crystal	space group	theory	result	measured
IrBi4I2	I4/m	r2SCAN+rVV10	net spin moment 0.00 μB/atom	-
cubic TiRePdAl	F-43m	r²SCAN	shear modulus μ 106 GPa; Young's modulus 271 GPa	-
tetragonal TiH	P-42m	r²SCAN	net spin moment 0.00 μB/atom	-
ScCoGa5	P4/mmm	r²SCAN	ρ 6.81 g/cm³; cohesive energy E_c 3.71 eV/atom; N(E_F) 0.289 per eV per atom	-
CuMnP2O7	C2	r2SCAN+U	formation enthalpy -2.16 eV/atom	-
rhombohedral Sn4SF6	R3	rev-vdW-DF2	calculated smallest direct gap 2.71 eV	-
monoclinic CsAlTiO4	C2/m	GGA-PBEsol	formation enthalpy -2.85 eV/atom	-
ReCoP	Pnma	r²SCAN	calculated energy band gap 0.00 eV	-
trigonal BaBeSiO4	P31c	r²SCAN	net spin moment 0.00 μB/atom	-
hexagonal Fe2SeS	P-6m2	r²SCAN	net spin moment 0.00 μB/atom	-
triclinic Mo3Se2I2	P1	HSE	calculated smallest direct gap 1.98 eV	-
monoclinic SrZnSiO4	Cc	GGA-PBE	ρ 4.16 g/cm³; E_compound − E_competing phases 30 meV atom⁻¹; cohesive energy E_c 5.37 eV/atom	-
tetragonal KCdAs	P4/nmm	HSE	calculated energy band gap 0.83 eV	-
CrVO4-type InPO4	Cmcm	GGA-PBE	formation enthalpy -1.99 eV/atom	-
Eu3GeS4Br2	P31m	r2SCAN+rVV10	max. atomic moment 6.80 Bohr magnetons; magnetization 0.85 T; FM stabilisation energy against the most favourable competing order 4 meV per magnetic atom	-
tetragonal Hf4Zr2Ni3	I4/mcm	GGA-PBE	shear modulus μ 20 GPa; Young's modulus 56 GPa	-
rhombohedral Zr2BrCl3	R3m	HSEsol	volume per atom 23.2 A^3/atom	-
monoclinic RbMnFeS3	C2/m	r2SCAN+rVV10	net spin moment 0.00 μB/atom	-
monoclinic KBa2IO6	P2_1/c	GGA-PBE	ρ 5.22 g/cm³; E_compound − E_competing phases -33 meV atom⁻¹; cohesive energy E_c 4.20 eV/atom	-
UB4	P4/mbm	r²SCAN	−ΔE_rxn with H2O(s) 1.68 eV per molecule	-
rhombohedral KSnP	R3m	r2SCAN+rVV10	volume per atom 29.1 A^3/atom	-
tetragonal LiCo2BO4	I-42m	r²SCAN	volume per atom 9.4 A^3/atom	-
rhombohedral Li3ScO3	R-3c	r²SCAN	formation enthalpy -2.56 eV/atom	-
trigonal Sr2ClF3	P-3m1	DD-r2SCANH with spin-orbit coupling	difference between the lowest direct and fundamental band gaps (E_dir − E_g) in DD-r2SCANH 0.00 eV	-
Cs4Sb2I3Cl9	P4mm	HSE06 with spin-orbit coupling	calculated energy band gap 0.64 eV	-
trigonal AuSbTe	P3m1	r2SCAN+rVV10	K_0 73 GPa	-
rhombohedral CsBaLa3Sb2TeSeS	R3m	HSE	formation enthalpy -1.78 eV/atom	-
cubic Rb2ICl	Fm-3m	r2SCAN+rVV10	formation enthalpy -1.94 eV/atom	-
orthorhombic CsEuZnO3	Cmcm	r²SCAN	formation enthalpy -2.17 eV/atom	-
ZrFeSi	Pnma	GGA-PBE	ρ 6.51 g/cm³; E_compound − E_competing phases -35 meV atom⁻¹; cohesive energy E_c 5.99 eV/atom; N(E_F) 0.44 per eV per atom	-
hexagonal CaCuSb	P6_3/mmc	GGA-PBE	volume per atom 23.7 A^3/atom	volume 23.29 Å³/atom (diffraction)
trigonal CsCu3S2	P-3m1	HSE	calculated smallest direct gap 2.88 eV	-